DFT results

Pb2 S1 Se1 (P4/mmm), 3 + 3 superlattice by TASK → calculated band-gap energy 1.15 eV [expt.: PbS0.5Se0.5 (alloy, Fm-3m): band gap 0.33 eV (300 K)]